Simulation summary

When unstrained Bi2WO6 (Pca21) is measured, the volume is 13.55 Å³/atom (diffraction). DFT (PBEsol) predicts that Bi2WO6 [Aea2] (-4.5% biaxial strain in the (001) plane) has an average volume per atom of 12.9 Å³/atom. HSE06 hybrid DFT gives Ca4H6BrCl [C2/m, monoclinic] (+3% axial strain in the [010] direction) an average volume per atom of 14.9 Å³/atom. EAM (force field) gives Ti3Pd5 [P4/mmm, tetragonal] (remark: doubtful: it relaxed to a cell whose proportions differ from the given one's by over 8%) an average volume per atom of 16.4 Å³/atom. PET-MAD-S 1.6 (machine-learned potential) predicts that ZnInAsS [R3m, rhombohedral] has an average volume per atom of 24.3 Å³/atom. BLYP gives Hf3Rh [Pm-3n, cubic] an average volume per atom of 20.3 Å³/atom. PET-OMat-S (machine-learned potential) predicts that Ga4NPAs2 [P3m1, trigonal] (external pressure of 2 GPa) has an average volume per atom of 19.4 Å³/atom. SOGGA predicts that TiRh6Au2 [Immm, orthorhombic] has an average volume per atom of 14.2 Å³/atom. HSE06 hybrid DFT gives CuInGeS4 [I-4] an average volume per atom of 22.8 Å³/atom. SOGGA gives Sn2Si2CGe3 [Cmm2] an average volume per atom of 20.9 Å³/atom. r²SCAN+D3(BJ) gives MgAs4S8 [P-1, triclinic] an average volume per atom of 22.5 Å³/atom. In experiments on Br (Cmce), the volume is 32.57 Å³/atom (123 K, diffraction). rVV10 predicts that Br [Cmce, orthorhombic] has an average volume per atom of 30.8 Å³/atom. DFT (PBEsol) gives B7PAs2Sb4 [R3m, rhombohedral] an average volume per atom of 15.8 Å³/atom. When TaTe2 (C2/m) is measured, the volume is 26.32 Å³/atom (diffraction). rVV10 predicts that TaTe2 [Fmm2] has an average volume per atom of 28.5 Å³/atom. Stillinger-Weber (force field) predicts that CdZn2HgTe4 [I-4] has an average volume per atom of 31.0 Å³/atom. r2SCAN meta-GGA gives MnSi6 [Cmcm, orthorhombic] an average volume per atom of 13.3 Å³/atom. r2SCAN meta-GGA predicts that WPd7 [I4/mmm, tetragonal] (external pressure of 6 GPa) has an average volume per atom of 14.6 Å³/atom. HSE06 hybrid DFT predicts that AgGaSnSe4 [Imma] has an average volume per atom of 24.4 Å³/atom. rev-vdW-DF2 predicts that ZnSb2Te [R3m, rhombohedral] has an average volume per atom of 31.5 Å³/atom. r2SCAN meta-GGA gives TaTiCo2 [P4/mmm, tetragonal] (-1.5% axial strain in the [001] direction) an average volume per atom of 13.4 Å³/atom. When AgBiTe2 (P-3m1) is measured, the volume is 29.89 Å³/atom (diffraction). PBE0 predicts that AgBiTe2 [R-3m, rhombohedral] (initial structure: P-3m1) has an average volume per atom of 29.4 Å³/atom. DFT (PBEsol) predicts that Cd2HgZnS4 [Pm] has an average volume per atom of 23.5 Å³/atom. DFT (PBEsol) gives SrWPO2 [P4/mmm, tetragonal] (external pressure of 4 GPa) an average volume per atom of 15.0 Å³/atom. r2SCAN meta-GGA gives YAg5Al2 [I4/mmm, tetragonal] an average volume per atom of 18.2 Å³/atom. DFT (PBEsol) gives K2InH5 [P4/mmm] an average volume per atom of 17.2 Å³/atom. DFT (PBEsol) predicts that Pb6SSe4Te [P3m1] (-2.4% biaxial strain in the (0001) plane) has an average volume per atom of 28.1 Å³/atom. PET-OMAD-S (machine-learned potential) gives ordered K0.5Na0.5AlGe [P4mm, tetragonal] (external pressure of 4 GPa) an average volume per atom of 20.9 Å³/atom. SevenNet-0 (machine-learned potential) predicts that Mo4Co2CuNi [Pmm2, orthorhombic] has an average volume per atom of 13.2 Å³/atom. DFT (PBEsol) predicts that Nb2Co4Al3 [P-3m1] has an average volume per atom of 13.0 Å³/atom. r²SCAN+rVV10 predicts that NbWSe2Te2 [P3m1, trigonal] ((0001) biaxial strain, ε = -0.5%) has an average volume per atom of 23.9 Å³/atom. CHGNet 0.3.0 (machine-learned potential) predicts that Mg2Rh3Pt [R-3m, rhombohedral] (external pressure of 2.5 GPa) has an average volume per atom of 16.6 Å³/atom. rVV10 predicts that CSe2 [P42/mnm, tetragonal] has an average volume per atom of 29.4 Å³/atom. CHGNet 0.3.0 (machine-learned potential) predicts that Ba2LaIrO6 [C2/m] has an average volume per atom of 16.2 Å³/atom.